Calculated properties

## Re₃CoOs [Amm2, orthorhombic]
r2SCAN meta-GGA results
maximum atomic magnetic moment μ_max: 1.10 μB
μ_0M_s: 0.00 T
unsigned degree of spin polarisation at E_F: 0.00 %
E(lowest non-FM order) − E(FM): -29 meV per magnetic atom

## Ti₆Sb₂N [P3̄m1, trigonal]
r2SCAN meta-GGA results
remark: the magnetic order is undecided
maximum atomic magnetic moment μ_max: 0.03 μB
μ_0M_s: 0.03 T
unsigned degree of spin polarisation at E_F: 7 %
E(lowest non-FM order) − E(FM): 0.0 meV per magnetic atom

## AlB2-type CrB₂ [P6/mmm, hexagonal]
r2SCAN meta-GGA results
maximum atomic magnetic moment μ_max: 1.91 μB
μ_0M_s: 0.00 T
unsigned degree of spin polarisation at E_F: 0.00 %
E(lowest non-FM order) − E(FM): -28 meV per magnetic atom
experiment: ordered moment = 0.5 μB (hexagonal C32 (AlB2-type), single crystal, for Cr, neutron scattering)

## MnTi₂O₅ [P1̄, triclinic]
r2SCAN+U results
maximum atomic magnetic moment μ_max: 4.05 μB
μ_0M_s: 0.00 T
E(lowest non-FM order) − E(FM): -5 meV per magnetic atom

## Ti₂NiB₂ [Cmmm, orthorhombic]
r2SCAN meta-GGA results
remark: the magnetic order is undecided
maximum atomic magnetic moment μ_max: 0.23 μB
μ_0M_s: 0.00 T
unsigned degree of spin polarisation at E_F: 0.00 %
E(lowest non-FM order) − E(FM): -3 meV per magnetic atom

## TiV₆O₈F₆ [C2/m, monoclinic]
r2SCAN meta-GGA results
remark: the magnetic order is undecided
maximum atomic magnetic moment μ_max: 1.52 μB
μ_0M_s: 0.54 T
unsigned degree of spin polarisation at E_F: 100 %
E(lowest non-FM order) − E(FM): 0.0 meV per magnetic atom

## CrWO₅ [P4/n, tetragonal]
r2SCAN+U results
maximum atomic magnetic moment μ_max: 1.38 μB
μ_0M_s: 0.00 T
E(lowest non-FM order) − E(FM): -37 meV per magnetic atom

## NaCaTiV₃Co₄Sb₆ [Pm, monoclinic]
r2SCAN meta-GGA results
maximum atomic magnetic moment μ_max: 0.69 μB
μ_0M_s: 0.00 T
E(lowest non-FM order) − E(FM): -4 meV per magnetic atom

## Y₃AlH [Pm3̄m, cubic]
r2SCAN meta-GGA results
maximum atomic magnetic moment μ_max: 0.21 μB
μ_0M_s: 0.23 T
unsigned degree of spin polarisation at E_F: 3 %

## Li₃MnAl₃O₈ [R3̄m, rhombohedral]
r2SCAN+U results
maximum atomic magnetic moment μ_max: 2.61 μB
μ_0M_s: 0.00 T
E(lowest non-FM order) − E(FM): -2.5 meV per magnetic atom

## Ta₂V₄O₉ [R3̄, rhombohedral]
r2SCAN+U results
maximum atomic magnetic moment μ_max: 2.12 μB
μ_0M_s: 0.00 T
E(lowest non-FM order) − E(FM): -271.7 meV per magnetic atom

## LaGdO3 [Pnma]
r2SCAN meta-GGA results
remark: the magnetic order is undecided
maximum atomic magnetic moment μ_max: 6.84 μB
μ_0M_s: 0.00 T
E(lowest non-FM order) − E(FM): -1 meV per magnetic atom

## Sm5YN4 [P2/c]
r2SCAN meta-GGA results
remark: 4f moments left out; the magnetic order is undecided
maximum atomic magnetic moment μ_max: 0.38 μB
μ_0M_s: 0.00 T
unsigned degree of spin polarisation at E_F: 0.00 %
E(lowest non-FM order) − E(FM): -4 meV per magnetic atom

## half-Heusler MnCoSb
r2SCAN meta-GGA results
maximum atomic magnetic moment μ_max: 3.68 μB
μ_0M_s: 0.73 T
unsigned degree of spin polarisation at E_F: 68 %
E(lowest non-FM order) − E(FM): 25 meV per magnetic atom
experiment: saturation moment per atom = 1.4 μB (C1b)

## calcite-type FeBO₃
r2SCAN+U results
maximum atomic magnetic moment μ_max: 4.05 μB
μ_0M_s: 0.00 T
E(lowest non-FM order) − E(FM): -111 meV per magnetic atom
experiment: ordered moment = 4.7 μB (for Fe, 77 K), saturation magnetisation = 0.0115 T (300 K, weak ferromagnetic moment)

## MgNiP2O7 [P1]
HSE06 hybrid DFT results
remark: the magnetic order is undecided
maximum atomic magnetic moment μ_max: 1.74 μB
μ_0M_s: 0.00 T
E(lowest non-FM order) − E(FM): -1 meV per magnetic atom